Simulation summary

Nb2Mo2O11 (niobium molybdenum oxide) [No. 12]
functional: HSE06
theoretical minimum direct band gap: 4.01 eV
theoretical electronic band gap E_g with SOC included: 3.16 eV

Ho2MgGeO6 [No. 26]
functional: HSE06
mass per unit volume: 7.04 g/cm³
decomposition energy ΔE_d (compound minus competing phases): 51 meV/atom

GeAs [C2/m]
functional: r2SCANh
magnetic moment per atom: 0.0 μB per atom

W-Co-Ru compound W2Co3Ru3 [No. 187]
functional: r2SCAN
ΔH_f: 0.1 eV/atom

BiSb7Te12 [No. 12]
functional: HSE06
theoretical band gap E_g: 0.5 eV

MgAlAsTe [Pca21]
functional: HSE06
theoretical band gap E_g: 2.8 eV

PaRu2In [Fm-3m], (331) surface
functional: r2SCAN+rVV10
workfunction: 3.9 eV

Zr3Tl2B4 (zirconium thallium boride) [No. 187]
functional: r2SCAN
theoretical band gap E_g: 0.0 eV

ordered Hf0.5Zr0.5O2 [No. 50]
functional: r2SCAN
B_0: 193 GPa

(CO2)(TeF6) [No. 65], (010) surface
functional: r2SCAN+rVV10
E_surf: 0.1 J m-2

Sn3O4 [P21/c]
functional: r2SCAN+rVV10
B_0: 42 GPa

Mo9S2 (molybdenum sulfide) [No. 139]
functional: r2SCAN+rVV10
ΔH_f: -0.1 eV/atom

Hf-Ti-Tl compound Hf7Ti2Tl6 [No. 165]
functional: r2SCAN
magnetic moment per atom: 0.0 μB per atom

YWN3 (yttrium tungsten nitride) [No. 62], ion: Cu, by: interstitial, directions: 1
functional: r2SCAN (on a learned potential's structures, which DFT didn't relax again where its forces were small, with any size correction from that potential's own relaxations)
migration energy E_m of Cu_i along the easiest route: 0.31 eV

WP6O9 [No. 194]
functional: r2SCAN
magnetic moment per atom: 0.0 μB per atom

Zn5I2O12 (zinc orthoperiodate) [No. 148]
functional: r2SCAN
elastic shear modulus: 43 GPa
Young's modulus (Y): 116 GPa

InZr2AsTe2 [No. 164]
functional: r2SCAN+rVV10
mass per unit volume: 6.73 g/cm³
atomization energy per atom: 4.74 eV/atom
D(E_F): 0.284 per eV per atom

Ni6RuZn [I41/amd]
functional: r2SCAN
mean atomic volume: 11 A^3/atom

Hg8Cd7PdO16 [P21/c]
functional: HSEsol
mean atomic volume: 16 A^3/atom

CuV13Mo14O77 [P1]
functional: r2SCAN+rVV10
theoretical band gap E_g: 0.9 eV

AgCuReCl6 (silver copper rhenium chloride) [No. 4]
functional: r2SCAN+rVV10
B_0: 26 GPa

Mg3NiO4 (magnesium nickel oxide) [No. 8]
functional: r2SCANh
remark: the magnetic order is undecided
magnetic moment per atom: 0.0 μB per atom

TiVP4 [Cm]
functional: r2SCAN
B_0: 141 GPa

Mn-Fe-Ga compound MnFe3Ga [No. 11]
functional: r2SCAN
elastic shear modulus: 57 GPa
Young's modulus (Y): 149 GPa

Cu7Al2O10 (copper aluminum oxide) [No. 2], (011) surface
functional: r2SCAN+U+rVV10
E_surf: 2.0 J m-2

ScAlSF4 [P4/mmm], interstitial He
functional: r2SCAN
binding energy of an extra helium atom to the host lattice: -0.25 eV
volume change on inserting one He atom: -10.9 Å³
He-induced change in net cell magnetic moment (one atom added): 0.00 μB

InTh5Te4 (indium thorium telluride) [No. 10], (100) surface
functional: r2SCAN+rVV10
workfunction: 2.8 eV

Ti3BO [No. 62]
functional: r2SCAN
B_0: 200 GPa

Cu3VO4 [I-42m]
functional: r2SCAN+U
theoretical minimum direct band gap: 1.27 eV
measured: optical gap 1.17 eV (roughly, at an unstated temperature, by diffuse reflectance, on a powder)

cadmium silicon diphosphide chalcopyrite
functional: the study of doping limits (r2SCAN, against HSE06's band edges)
n-type doping limit below the conduction band minimum: -0.09 eV
E_F − E_V at the p-type doping limit: -0.07 eV
max(n-type doping limit below CBM, p-type doping limit above VBM): -0.07 eV

CaZnWO5 (calcium zinc tungsten oxide) [No. 15]
functional: r2SCAN
ΔH_f: -2.4 eV/atom

Ta2FeGe6 (tantalum iron germanide) [No. 71]
functional: r2SCAN
mass per unit volume: 10.16 g/cm³
decomposition energy ΔE_d (compound minus competing phases): 197 meV/atom
atomization energy per atom: 4.84 eV/atom
D(E_F): 0.25 per eV per atom